C14H16Cl2PtS2 (P-1): calculated and measured properties

Volume. Measurements give 11.44 Å³/atom (150 K, diffraction). Calculations give 10.98 Å³/atom with r2SCAN+rVV10.